Computed values

Cd2Hg3Se2Te3 (space group Cm) | Stillinger-Weber (force field) | volume 31.3 Å³ per atom
monoclinic Pd3NiGe4 (space group Pm, No. 6), at 5 gigapascals | PET-OMat-S (machine-learned potential) | volume 15.3 Å³ per atom
rhombohedral TiTaCSi (space group R3m, No. 160) | DFT (PBE) | volume 13.6 Å³ per atom
Pt3PdGeSi3 (space group Pm) | DFT (PBEsol) | volume 15.1 Å³ per atom
Ti2N2Se (space group Cmc21) | SevenNet-l3i5+D3(BJ) (machine-learned potential) | volume 17.0 Å³ per atom
GaAl2BAs4 (space group Cm), +0.8% uniaxial strain along [100] | DFT (PBEsol) | volume 20.5 Å³ per atom
tetragonal Pt3Al (space group P4/mbm, No. 127) | MEAM (force field) (remark: doubtful) | volume 14.5 Å³ per atom
trigonal WMoSe2Te2 (space group P3m1, No. 156), at 4.5 gigapascals | DFT-LDA | volume 20.0 Å³ per atom
Al4C2Si (space group R3m) | PET-MAD-S 1.6 (machine-learned potential) | volume 13.7 Å³ per atom
monoclinic ordered Zr0.5Ti0.5O2 (space group Cm, No. 8), +3% isotropic strain within the (001) plane | DFT (PBEsol) | volume 13.6 Å³ per atom
cubic RbGeBr3 (space group Pm-3m, No. 221), at 2 gigapascals | DFT-LDA | volume 28.7 Å³ per atom [lab value: RbGeBr3 (Pna21) at ambient pressure: volume = 34.80 Å³/atom (diffraction)]
Ta (space group Im-3m) | AM05 | volume 17.7 Å³ per atom [lab value: volume = 18.06 Å³/atom (diffraction)]
RuFe3C4 (space group R3), -1.5% biaxial strain in the (11-20) plane | PET-OMAD-S (machine-learned potential) | volume 8.4 Å³ per atom
tetragonal GeBiSbS4 (space group I-4m2, No. 119), at 4 gigapascals | DFT-LDA | volume 21.6 Å³ per atom
cubic YB6 (space group Pm-3m, No. 221) | PBEsol+SOC | volume 9.7 Å³ per atom
orthorhombic GaIn3PAs3 (space group Amm2, No. 38) | DFT (PBE) | volume 27.3 Å³ per atom
NiAs-type CrSb (space group P6_3/mmc, No. 194), at 15 gigapascals | DFT-LDA | volume 16.6 Å³ per atom [lab value: CrSb (P63/mmc) at ambient pressure: volume = 19.88 Å³/atom (diffraction)]
orthorhombic Zn5S3SeTe (space group C222, No. 21) | vdW-DF-cx | volume 22.3 Å³ per atom
LiIn3 (space group Pm-3m) | DFT (PBEsol) | volume 22.2 Å³ per atom
trigonal Li2SnN2 (space group P-3m1, No. 164) | DFT (PBE) | volume 10.3 Å³ per atom
WMo3Se3Te5 (space group Pm), -3% biaxial strain in the (001) plane | r2SCAN+D3(BJ) | volume 23.1 Å³ per atom
Ga5PAs4 (space group R3m) | SevenNet-0+D3(BJ) (machine-learned potential) | volume 22.3 Å³ per atom
orthorhombic ordered Sn0.5Ge0.5O2 (space group Cmmm, No. 65) | rigid-ion Morse (force field) | volume 10.6 Å³ per atom
orthorhombic NbW3Se8 (space group Pmm2, No. 25) | r2SCAN+D3(BJ) | volume 20.8 Å³ per atom